orthorhombic germanium selenide was studied in LDA, where its volume per atom equals 22 Å3/atom. Experimentally, it has a volume of 22.91 Å³/atom (diffraction).

Ti₂MoAl in Fm3̄m, No. 225 was studied in GGA-PBEsol, where its formation energy equals -0.3 eV atom⁻¹.

GaAl₅As₆ in C2/m, No. 12 was studied in GGA-PBE, where its volume per atom equals 19 Å3/atom.

Within GGA-PBEsol, the (110) surface plane of chalcopyrite copper indium telluride (6.5 Å film) is found to have a theoretical E_gap of 0.3 eV. Experiment gives bulk CuInTe2 (I-42d) a band gap of 1.0 eV.